Computed values

With r2SCAN, we obtain for Al$_2$Ir$_2$Lu$_3$Dy$_5$ in F$\bar{4}$3m a mean formation energy of a set of vacancies of 2.04 eV. Calculations on a (110)-oriented surface of OsRuWMg in F$\bar{4}$3m with r2SCAN yield a γ$_{surf}$ of 2.8 J m⁻². With r2SCAN, we obtain for Al$_6$Mg$_4$O$_{12}$Se in I$\bar{4}$3m a formation energy of -3.1 eV per atom. Calculations on Sn$_8$In$_3$Rh$_9$K$_2$Rb in P$\bar{6}$m2 with r2SCAN+rVV10 yield a density of 7.08 g/cm³, an energy relative to the most stable decomposition products of 67 meV atom⁻¹, a cohesive energy of 4.35 eV per atom and a Fermi-level density of states of 0.76 per eV per atom. With r2SCAN, we obtain for the (013) surface of NiCuSb2 in Pmma (no spin) a γ$_{surf}$ of 0.7 J m⁻². Calculations on WRb$_2$S$_4$ in P2$_1$/m with HSE06+D3 yield a theoretical direct band gap of 2.94 eV, a bandgap calculated with spin–orbit coupling (SOC) of 2.90 eV, a density of 3.98 g/cm³ and an energy relative to the most stable decomposition products of 11 meV atom⁻¹. With r2SCAN, we obtain for the (331) surface of ScCo2 in Fd-3m a work function Φ of 3.5 eV. Experimentally, Ga0.25Al0.75N (alloy, P63mc) has a band gap of 5.2 eV (film, doped, 295 K, photoluminescence). With HSE06, we obtain for ordered Ga$_{0.25}$Al$_{0.75}$N in Cmcm a theoretical direct band gap of 4.72 eV, a density of 3.88 g/cm³ and an energy relative to the most stable decomposition products of 41 meV atom⁻¹. Calculations on Hf$_2$N$_2$Te in Immm with HSEsol yield a theoretical direct band gap of 1.56 eV, a bandgap calculated with spin–orbit coupling (SOC) of 1.45 eV, a density of 9.10 g/cm³ and an energy relative to the most stable decomposition products of 17 meV atom⁻¹. Calculations on Ga$_4$BaO$_7$ in P6$_3$/m with r2SCAN yield an effective hole mass m$_h$* along the direction of largest mass of 11.31 m_0, a vertical energy spacing from the valence band edge to the next band below of 0.05 eV, a minimum splitting between the top two valence bands near the VBM of 0.00 eV and an energy separation between the VBM and the opposite-spin valence band edge of 0.00 eV. Calculations on a (0001)-oriented surface of GaRuThH$_2$ in P6$_3$/mmc with r2SCAN yield a work function Φ of 2.4 eV. With r2SCAN+rVV10, averaged at 300 K, we obtain for scheelite-type HoAsO$_4$ an average hole effective mass of 3.33 m_0. With r2SCAN, we obtain for Cu$_2$BaGeSe$_2$S$_2$ in P3$_1$21 a shear modulus of 30 GPa and a Young's modulus of 77 GPa. With r2SCAN, we obtain for Hf$_3$ScCaN$_5$ in C2/m a bulk modulus K of 222 GPa. Calculations on RhRu$_5$Ta$_4$ in C2/m with r2SCAN yield a V/N of 15 A^3/atom. Calculations on a (02$\bar{1}$)-oriented surface of Ni$_7$CoSi$_8$ in P$\bar{1}$ (no spin) with r2SCAN yield a γ$_{surf}$ of 2.0 J m⁻². With r2SCAN, we obtain for RuPd7Si4 in P-43m a bulk modulus K of 182 GPa. With r2SCAN, we obtain for Ga(OH)2Cl in P1 a V/N of 12 A^3/atom. With r2SCAN+rVV10, we obtain for CsTlSe$_2$H$_2$ in I4/m a formation energy of -0.5 eV per atom. With r2SCAN+U+rVV10, we obtain for a (10$\bar{1}$)-oriented surface of VCrO$_5$ in P2$_1$/m an E$_{vac}$ − E$_{VBM}$ of 8.0 eV. Calculations on Al$_4$ZrC$_4$ in P$\bar{3}$m1 with HSE06 yield a theoretical bandgap of 0.0 eV. Calculations on Sn$_2$Pb$_3$Nb$_3$Ti$_6$K in C2/m with r2SCAN+rVV10 yield an elongation of the Wulff shape of 1.03, an equilibrium morphology flatness of 5.67, a Wulff area fraction of the main facet family of 76 %, an area-averaged γ of the equilibrium crystal shape (ECS) of 0.49 J m⁻², a formation energy ΔE$_f$ for a 5 nm crystallite of -0.119 eV per atom and a Wadell sphericity of the Wulff polyhedron of 0.57. Calculations on a (113)-oriented surface of TiGeSi in Fdd2 with r2SCAN yield a γ$_{surf}$ of 1.6 J m⁻². Calculations on In$_{17}$Li$_3$N$_{18}$ in Pm with r2SCAN yield a density of 6.57 g/cm³, an energy relative to the most stable decomposition products of 24 meV atom⁻¹ and a cohesive energy of 3.60 eV per atom. With r2SCAN+rVV10, we obtain for MgBi$_2$O$_6$ in P$\bar{3}$1m a density of 7.27 g/cm³, an energy relative to the most stable decomposition products of 206 meV atom⁻¹ and a cohesive energy of 3.93 eV per atom. Calculations on Hg$_3$Zr$_2$ in I4/mmm with PBEsol yield a V/N of 21 A^3/atom. Calculations on Ti$_2$ZrO$_6$ in P1 with HSE06 yield a formation energy of -3.3 eV per atom. With HSE06, we obtain for Bi$_3$SbSe$_6$ in P2$_1$/m a theoretical bandgap of 1.1 eV. Calculations on VNaO$_3$ in Pbcn with r2SCAN yield a shear modulus of 21 GPa and a Young's modulus of 53 GPa. Calculations on Rh$_2$LiO$_4$ in Pmn2$_1$ with r2SCAN (remark: the magnetic order is undecided) yield a magnetic moment of 0.1 μ_B/atom. With r2SCAN+rVV10, we obtain for Ta11W5Pb in P4/nmm an area-averaged γ of the equilibrium crystal shape (ECS) of 0.62 J m⁻², a Wulff area fraction of the main facet family of 86 %, an equilibrium morphology flatness of 11.29, an elongation of the Wulff shape of 1 and a Wadell sphericity of the Wulff polyhedron of 0.41. With HSE06, we obtain for KSrYB$_2$O$_6$ in R3m a theoretical bandgap of 5.4 eV.